Measurements on NaSbS2 (C2/c) find an optical gap of 1.73 eV (at room temperature, by diffuse reflectance, on a powder). HSE06+D3 gives NaSbS2 (Fdd2) a calculated energy band gap of 1.5 eV.

PBE predicts that potassium vanadium telluride (KVTe2) (P2_1/m, no. 11) has a calculated energy band gap of 0.1 eV.

r2SCAN gives CaGdCoO4 (I4mm) a calculated energy band gap of 0.6 eV.

As measured, Dy2O3 (Ia-3) has a band gap of 4.9 eV. HSE06 predicts that dysprosium oxide (Dy2O3) (R-3c, no. 167) (remark: 4f levels left out) has a calculated energy band gap of 5.9 eV.

r2SCAN gives strontium rhenium oxide (SrReO3) (Pnma, no. 62) a calculated energy band gap of 1.3 eV.

HSE06 predicts that thallium lanthanum oxide (TlLaO3) (P2_1/m, no. 11) has a calculated energy band gap of 2.3 eV.

HSE06 predicts that H10Hf3Si2W5 (P4mm, no. 99) has a calculated energy band gap of 0.0 eV.

In the lab, NiO4W (P2/c) shows an optical gap of 3.0 eV (from a Tauc plot that assumes an indirect gap, at room temperature, by optical absorption, on a platelet of compacted powder). PBE predicts that wolframite NiO4W has a calculated energy band gap of 1.1 eV.